DFT results

Sb on the Sn site in Hg1 Sn2 Sr4 in No. 166 (1 of 8 replaced) was studied in DFT (r2SCAN), where its largest spin moment on one atom equals 0.037 μB. Within HLE16, Mg1 S8 V4 (001) in No. 216 (9.7 Å slab) is found to have a largest spin moment on one atom of 2.286 μB. A neutral Ba vacancy (15-fold site) in B2 Ba2 Cl1 O6 Y1 in No. 11 (48 atoms/cell) was studied in DFT (r2SCAN), where its largest spin moment on one atom equals 0.307 μB. Within DFT (r2SCAN), Br1 Co2 Na5 S4 in No. 107 is found to have a largest spin moment on one atom of 2.314 μB. Br1 Co1 Te1 in No. 59 was studied in DFT (r2SCAN), where its largest spin moment on one atom equals 0.340 μB. When Ba2 La1 O6 Ru1 (P-1) is measured, the ordered moment is 1.96 μB (powder, for Ru, neutron diffraction). Ba2 La1 O6 Ru1 in No. 148 was studied in TM (remark: not the ground state), where its largest spin moment on one atom equals 1.998 μB. Co2 Er1 Si2 in No. 139 was studied in DFT-PBEsol, where its largest spin moment on one atom equals 2.604 μB. Within r2SCAN+D3(BJ), Ge on the Bi site in Bi2 O12 S3 in No. 15 (1 of 4 replaced) (remark: doubtful: differences from other cells or methods may come from unequal k-meshes, smearings or other settings) is found to have a largest spin moment on one atom of 0.217 μB. Co1 Mo1 Nb1 Ti1 in No. 216 was studied in DFT (LDA) (remark: doubtful), where its largest spin moment on one atom equals 0.001 μB. Within DFT (r2SCAN), Ir substituting for Nb (6-fold site) in CsSr2Nb3O10 in P4/mmm (1 in 6) (remark: doubtful) is found to have a largest spin moment on one atom of 0.888 μB. Within DFT-PBEsol, F6 Fr2 K1 Ni1 in No. 139 is found to have a largest spin moment on one atom of 0.754 μB. RbCuMnTe2 in F222 was studied in DFT-PBEsol, where its largest spin moment on one atom equals 4.075 μB. As2 Co1 U1 in No. 129 was studied in DFT-PBEsol, where its largest spin moment on one atom equals 1.054 μB. Within AM05, Ba1 Co2 F6 in No. 162 is found to have a largest spin moment on one atom of 2.661 μB. As measured, F3 Fe1 (pyrochlore, Fd-3m) has an ordered moment of 3.32 μB (for Fe, neutron diffraction). F3 Fe1 in No. 141 was studied in GAM, where its largest spin moment on one atom equals 4.167 μB. Within hybrid DFT (HSE06), Cu2 La1 O4 in No. 88 (remark: doubtful: the cells may differ in a second way, such as a distortion that only some of them made, so their differences needn't come from the stated change) is found to have a largest spin moment on one atom of 0.483 μB. Within r2SCAN+rVV10, Cd1 F4 Ni1 in No. 65 is found to have a largest spin moment on one atom of 1.766 μB. As measured, MgV2O4 (I41/amd) has an ordered moment of 0.7 μB (for V, neutron diffraction). Within r2SCAN+rVV10, MgV2O4 in I41/amd is found to have a largest spin moment on one atom of 1.557 μB. Within hybrid DFT (HSE06), Na1 O2 Pr1 in No. 141 is found to have a largest spin moment on one atom of 1.893 μB. Cd8 Ge1 P15 Sr12 in No. 8 was studied in hybrid DFT (HSE06) (remark: doubtful), where its largest spin moment on one atom equals 0.053 μB. Within TASK, the (111) surface of Rb2ReI6 in Fm-3m (19.4 Å film) (remark: not the ground state) is found to have a largest spin moment on one atom of 2.853 μB. Within DFT (r2SCAN), Ba2 Fe1 La1 O6 in No. 225 is found to have a largest spin moment on one atom of 2.647 μB. Within DFT-PBEsol, Cl6 Re1 Tl2 (111) in No. 225 (11.2 Å slab) (remark: not the ground state) is found to have a largest spin moment on one atom of 1.863 μB. Br5 Cl1 Cs2 Ir1 (100) in No. 107 (7.4 Å slab) was studied in hybrid DFT (HSE06), where its largest spin moment on one atom equals 0.672 μB.